First-principles data

elemental silicon, B<sub>Si</sub>-Ga<sub>Si</sub> complex, charge -1, spin 1/2, about C3v symmetry, nucleus: Si with 4 Si at 2.36 to 2.37 Å, 5.77 Å from the atom with the most spin, mean of 3 alike
functional: r2SCAN on HSE06 geometries
remark: probably depends on the cell's size
N↑ − N↓ in the atom's Voronoi cell: 0.009 electrons

gaseous MgCl(OEt), name: chloro(ethoxo)magnesium
functional: ωB97M-V//ωB97X-D3(BJ)
energy change on structural relaxation of the cation after vertical ionization: -0.42 eV
anion relaxation energy (E<sub>relaxed</sub> − E<sub>neutral</sub> geometry): -0.45 eV

reaction Mo(acac)3(g) + 9/2 CH3CH2OH(g) → Mo(s) + 21/2 CH3CHO(g) + 3/2 C2H4(g), acac: acetylacetonate
functional: ωB97M(2) with measured sublimation enthalpies
remark: the same calculation in ωB97M-V missed its lab check
Δ<sub>r</sub>H(298 K): 6.17 eV

B20 PtAl (P213)
functional: r2SCAN
a-axis length: 4.8796 Å
experiment: a = 4.864 Å (cubic chiral B20 (FeSi type), 300 K, powder XRD)

Ti-doped Σ17(410)[001] symmetric tilt grain boundary in fcc Cu, area per solute atom of 0.79 nm²
functional: r2SCAN
remark: this method missed its lab check
lowest segregation energy, referenced to a substitutional site in bulk Cu (negative values favour segregation): -0.84 eV

ZrSi2-type hafnium disilicide
functional: LAK
remark: not checked against measurements
specific Sharvin conductance, (111) plane: 0.387 ×10¹⁵ S/m²
ballistic conductance per area, mean over all planes: 0.347 ×10¹⁵ S/m²

amorphous In-Ga-Zn oxide (In:Ga:Zn = 2:1:2), O atom (neighbours Ga at 1.86 Å (which has 4 O), Zn at 2.04 Å (4 O), In at 2.21 Å (5 O), In at 2.61 Å (4 O); 4.44 Å from the defect) at an O vacancy holding one H (charge 0; as H on metal; the missing O was bonded to 1 In, 1 Ga and 1 Zn; nearest metals Ga at 1.8 Å, Zn at 1.9 Å, In at 2.7 Å, Zn at 3.0 Å and Zn at 3.3 Å)
functional: LAK on r2SCAN geometries
remark: a learned potential made the glass; it may ionize in a larger cell; this form is never the stable one in HSE06
s-orbital spin population in the atom's PAW sphere: 0.012 electrons
α minus β p-electron population in the atom's PAW sphere: 0.041 electrons

bare Ru(0001) substrate, ordered monolayer of the sulfonic acid C18H38O3S (R-SO3H → RSO3* + ½ H2, R = octadecyl), surface density 3.97 molecules per nm², 1 in each cell
functional: rev-vdW-DF2
remark: this kind of calculation missed its lab check
coating thickness t (highest atom of the surface before coating to highest atom of the monolayer, H ignored): 19.0 Å

a single Bi adatom on Ir(111)
functional: PBEsol
remark: the same calculation in r2SCAN+rVV10 missed its lab check on metal adatoms
energy of adsorption from the free atom (negative for stable adsorption): -4.617 eV

12.5 cat% Y-doped t-ZrO<sub>2</sub> (P42/nmc) with charge-compensating vacancies on 3.12% of the oxygen sites and dopants filling, one after another, neighboring cation layers normal to the polar-phase b axis, variable-cell relaxation to zero stress, Zr<sub>28</sub>Y<sub>4</sub>O<sub>62</sub> supercell
functional: LDA
remark: the tetragonal cell is distorted, and is tetragonal only on average
average ion-clamped dielectric constant ε<sub>∞</sub>: 5.37

gas-phase reaction PH2F → PH + HF
functional: transition-state theory on ωB97M-V//PBE0-D3(BJ)
remark: not checked against measurements; the program warned about an electronic state; the products need a change of spin
log10 of the high-pressure-limit unimolecular rate constant k∞ in s⁻¹ at 200 °C: -20.1
log10 of the high-pressure-limit unimolecular rate constant k∞ in s⁻¹ at 300 °C: -14.2
log10 of the high-pressure-limit unimolecular rate constant k∞ in s⁻¹ at 400 °C: -9.9

amorphous InGaZnO<sub>4</sub> (a-InGaZnO<sub>4</sub>), O atom (bonded to 1 In, 1 Ga and 2 Zn; 3.80 Å from the defect) at interstitial H (charge -1; as a hydroxyl; nearest metals Ga at 2.3 Å, Ga at 2.4 Å, Zn at 2.4 Å, In at 2.6 Å and Zn at 2.7 Å)
functional: r2SCAN
remark: not checked against measurements; a learned potential made the glass; it may ionize in a larger cell; metals trap two of the electrons, and in HSE06 such forms are almost never as stable as charge +1; includes a lasting rearrangement of the glass; without the cell's charged background, about 0.2 eV higher per unit of positive charge; with the core hole its sign may differ
initial-state ΔBE(O 1s) vs. the O mean in the defect-free film: -0.28 eV
defect-induced initial-state shift in the O 1s binding energy of the same atom: -0.22 eV